Computed values

BaPbHf2O6 (P4/mmm), -1.5% biaxial strain in the (001) plane
functional: DFT-PBEsol
remark: without LO-TO splitting
maximum zone-center phonon frequency (no LO-TO splitting): 739 cm^-1

NbMo (Cmmm), (100) plane strained biaxially by +3%
functional: DFT-PBEsol
remark: without LO-TO splitting
maximum zone-center phonon frequency (no LO-TO splitting): 226 cm^-1

AlB5N6 (Cm)
functional: HSE06@PBE
calculated bandgap: 6.07 eV

ordered Si0.5Ge0.125Sn0.375 (Cm)
functional: DFT (LDA)
transverse sound velocity vt of the polycrystalline aggregate: 2.890 km/s
θD from elastic constants: 329.6 K

Ba2CaSi6 (P-3m1)
functional: PET-OMat-S (machine-learned potential)
bulk elastic modulus: 53 GPa

Ag5NiSn2 (Pm), +1.2% biaxial strain in the (100) plane
functional: PET-OMat-S (machine-learned potential)
strain energy per atom: 1.524 meV/atom
average in-plane stress (σxx + σyy)/2 (tensile > 0): 1.110 GPa

MgNb3 (Pm-3m)
functional: DFT-PBEsol
volume per atom: 17.8 A^3/atom

zinc silicon nitride (P3m1)
functional: DFT-PBEsol
electron band mass: 0.23 mₑ

In2Ga2Sb3P (R3m), +1.5% strain applied along the [11-20] axis
functional: PET-OMAD-S (machine-learned potential)
strain energy per atom: 1.261 meV/atom
uniaxial stress (tension positive): 0.931 GPa

InNbS4 (P-6m2)
functional: PBE+D3(BJ)
volume per atom: 20.2 A^3/atom

Mg4LaFe (P-62m)
functional: DFT-PBE
enthalpy of formation: 0.06 eV atom⁻¹

Sn2Ge2SeTe3 (Cm), -0.75% strain applied along the [001] axis
functional: DFT-PBEsol
calculated direct band gap: 0.404 eV

Cd2SnSe2Te (I4/mmm)
functional: DFT-r2SCAN
density of states within about 0.2 eV of the Fermi energy: 0.182 states/eV per atom

MgZnO2 (P3m1), -1.6% uniaxial strain along [0001]
functional: DFT-PBE
lattice parameter a: 3.316 Å
unit-cell edge length c: 5.124 Å
density ρ: 4.140 g/cm³
average nearest-neighbour interatomic distance: 1.993 Å
shortest Mg nearest-neighbour distance: 1.985 Å
longest Mg–neighbour distance in the first coordination sphere: 1.999 Å

Cs2TeCl3I3 (R3m)
functional: revPBE
calculated direct band gap: 2.132 eV

fcc cobalt
functional: r2SCAN+rVV10
bulk elastic modulus: 224 GPa
lab value: bulk modulus = 182 GPa (300 K)